At the PET-OMat-S (machine-learned potential) level, SnKS$_2$ in R$\bar{3}$m, No. 166 shows a cell volume per atom of 26 Å3/atom. In experiments on it, the volume is 24.89 Å³/atom (diffraction).

According to GFN1-xTB (tight binding), ordered Ga$_{0.8}$In$_{0.2}$As in R3m, No. 160 has a cell volume per atom of 24 Å3/atom.

According to GGA-PBEsol, tetragonal BaYMn2O5 in No. 123 (ferromagnetic) has a cell volume per atom of 12 Å3/atom. In the lab, BaYMn2O5 (P4/nmm) shows a volume of 13.08 Å³/atom (diffraction).

According to PBE+D3(BJ), GaAuI$_4$ in C2/m, No. 12 (pressurized to 3 GPa) has a cell volume per atom of 30 Å3/atom.

At the GGA-PBE level, AuCoZr$_4$ in I422, No. 97 shows a cell volume per atom of 20 Å3/atom.

According to GGA-PBEsol, Mg$_4$YSr in P6$_3$mc, No. 186 has a cell volume per atom of 28 Å3/atom.

At the GGA-PBE level, Si in Ia-3 (at 1.5 GPa) shows a cell volume per atom of 18 Å3/atom. As measured, Si (Ia-3) at ambient pressure has a volume of 18.26 Å³/atom (diffraction).

At the MEAM (force field) level, Ni$_4$CoFe$_5$ in P2/m, No. 10 ((001)-plane biaxial strain: -0.5%) shows a cell volume per atom of 11 Å3/atom.

At the GGA-PBEsol level, Li4InVO6 in Cm (+1% biaxial strain in the (001) plane) shows a cell volume per atom of 12 Å3/atom.

At the PET-OMat-S (machine-learned potential) level, Ni$_3$CoO$_4$ in P2/m, No. 10 (ε_[100] = -0.75%, uniaxial) shows a cell volume per atom of 10 Å3/atom.

At the SevenNet-0 (machine-learned potential) level, Hf$_2$BiLiO$_6$ in P4/mmm, No. 123 shows a cell volume per atom of 14 Å3/atom.

At the PET-MAD-S 1.6 (machine-learned potential) level, GaV$_3$Ta$_3$Ge in R3, No. 146 ((10$\bar{1}$0)-plane biaxial strain: +0.75%) shows a cell volume per atom of 15 Å3/atom.